Calculated properties

- YCrAs2 [#166]: PBE largest atom-resolved magnetic moment 2.78 μB, saturation magnetization 0.41 T, Fermi-level spin polarization magnitude 1 %, lowest energy among non-FM spin configurations, referenced to FM 18 meV per magnetic atom
- Sb2Te2S [#164]: r2SCAN+rVV10 E_f -0.19 eV per atom
- KW3Se3 [#176]: r2SCAN+rVV10 E_f -0.60 eV per atom
- Ba2ThO4 [#55]: HSE06 theoretical smallest direct band-gap energy Eg,dir 4.70 eV
- HgRu2O6 [#162]: r²SCAN largest atom-resolved magnetic moment 1.39 μB, saturation magnetization 0.00 T, lowest energy among non-FM spin configurations, referenced to FM -111 meV per magnetic atom
- LaInGa [P63/mmc]: r²SCAN K0 62 GPa
- CdI2-type MnI2: HSE06 theoretical bandgap 3.78 eV; vs experimental value: MnI2 (P-3m1): band gap 4.4 eV (film, 1 layer, scanning tunnelling microscopy and spectroscopy)
- K3MoAsF5 [#2]: r2SCAN+U net magnetization 0.00 μB per atom
- Mn4Ni3Pt [#123]: r²SCAN atomic volume 13.1 Å^3/atom
- CoBrCl [Pmm2]: PBE largest atom-resolved magnetic moment 2.25 μB, saturation magnetization 0.00 T, lowest energy among non-FM spin configurations, referenced to FM -58 meV per magnetic atom
- GdSc4N5 [C2/m]: r²SCAN largest atom-resolved magnetic moment 6.86 μB, saturation magnetization 0.67 T, lowest energy among non-FM spin configurations, referenced to FM 0.0 meV per magnetic atom
- Fe7(AsO4)6 [#2]: r2SCAN+U net magnetization 0.00 μB per atom
- ZrBrCl [#62], no spin: r2SCAN+rVV10 atomic volume 24.3 Å^3/atom
- Mg3FeGe2 [Cmmm]: PBE largest atom-resolved magnetic moment 2.79 μB, saturation magnetization 0.00 T, Fermi-level spin polarization magnitude 0.0 %, lowest energy among non-FM spin configurations, referenced to FM -92 meV per magnetic atom
- SmZnGe [P63/mmc]: PBE atomic volume 21.4 Å^3/atom
- Pa2AsSe [R-3m]: r²SCAN rigidity modulus 33 GPa, E-modulus 90 GPa
- Mn2Hg15O3 [C2/m]: r²SCAN E_f -0.47 eV per atom
- W6RhSn [#200]: PBE atomic volume 16.3 Å^3/atom
- FeHfF6 [#2]: r2SCAN+U theoretical bandgap 3.30 eV
- LuBiTeS2 [#160]: HSE06 theoretical bandgap 1.82 eV
- Li2BeO2 [Iba2]: HSE06 atomic volume 7.6 Å^3/atom
- Mo3CP [Cmcm]: r²SCAN mass per unit volume 8.60 g/cm³, formation energy ΔEcp relative to the most competing phases 110 meV per atom, cohesive energy Ec 5.83 eV per atom, N(EF) 0.65 per eV per atom
- BeZrS2 [#186]: the learned potential PET-MAD, at its own relaxed structure and not DFT's MLIP-relaxed volume 16.31 Å^3/atom, MLIP formation energy (MLIP-relaxed structures) -1.307 eV per atom, MLIP energy above competing phases (MLIP-relaxed structures) 245 meV per atom
- Na2Pd2PtS4 [#71]: r2SCAN+rVV10 net magnetization 0.00 μB per atom